DFT results

Crystal	Symmetry	Case	Theory	Remark	Result	observed
Ni2SbPS6	P31m	sheet, 1 layer	hybrid DFT (HSE06)	doubtful	WF 6.25 eV	-
InGa3As4	P3m1, trigonal	-	DFT (PBEsol)	doubtful: the cell and its end members may not have kept one structure	ΔE_mix vs. P63mc InAs and P63mc GaAs 22.73 meV per atom	-
cesium triiodide	Pnma, orthorhombic	(001) facet, 10.5 Å film	hybrid DFT (HSE06)	-	calculated electronic band gap 2.84 eV	bulk CsI3 (Pnma): band gap = 1.79 eV (single crystal)
WMo2S6	Cm	sheet, 3 layers	PBE+D3(BJ)	doubtful	VBM depth below vacuum 5.14 eV	-
ZrSnSe4	P2/m, monoclinic	2D sheet, 2 layers	vdW-DF-cx	-	density of states within about 0.2 eV of the Fermi energy 0.223 states/eV per atom	-
wurtzite zinc telluride	-	(11-20) facet, 8.7 Å film	DFT (LDA)	-	E_vac − E_CBM 3.70 eV	ZnTe (cubic, F-43m): electron affinity = 3.5 eV
GeSnO4	Pmmm, orthorhombic	-	DFT (PBEsol)	-	bulk modulus K 204 GPa	-
Al6As2PSb3	Cm, monoclinic	(010) facet, 18.7 Å film	hybrid DFT (HSE06)	-	E_vac − E_CBM 4.17 eV	-
NbSiC2	P6_3mc, hexagonal	phosphorus atom occupying a carbon lattice site (next to 3 Nb and 1 Si), 1 in 16	PET-OMAD-S (machine-learned potential)	-	substitutional energy 0.13 eV	-
fcc rhodium metal	-	(111) facet, 10.9 Å film	PBE+SOC	-	density of states within about 0.2 eV of the Fermi energy 1.539 states/eV per atom	-
Tl3NbS2Se2	Fmm2, orthorhombic	neutral sulfur vacancy defect, 32-atom cell, from the pure elements	DFT (PBE)	-	formation energy 3.65 eV	-
szomolnokite (H2FeSO5)	-	neutral native hydrogen interstitial, 36-atom cell	DFT (PBEsol)	not the ground state	M_tot per cell 15 μ_B; maximum spin magnetic moment on a single atom 3.185 μ_B	-
monoclinic ZrO2	P21/c	-	revPBE	doubtful: it includes the strain energy of another functional's geometry	formation energy per atom -3.32 eV/atom	formation enthalpy = -263.04 kcal/mol (α, monoclinic, single crystal, 298.15 K)
CdMnTe2	P312	-	SevenNet-l3i5 (machine-learned potential)	not the ground state	bulk modulus K 46 GPa	Cd0.5Mn0.5Te (alloy, zincblende, F-43m): bulk modulus = 40 GPa (ultrasonic)
CaPd2As2	I4/mmm, tetragonal	(100) facet, 6.4 Å film	DFT (LDA)	-	WF 4.12 eV	-
Be2Zn6S6TeSe	Pm, monoclinic	bismuth atom occupying a sulfur lattice site (site 4 of 6), 1 in 12	DFT (PBEsol)	-	a-axis lattice constant 6.634 Å; b-axis length 3.782 Å; unit cell dimension c 12.88 Å; ⟨d⟩ from the doped site to its 4 NNs 2.569 Å; per-atom volume change ΔV/V_0 2.833 %	-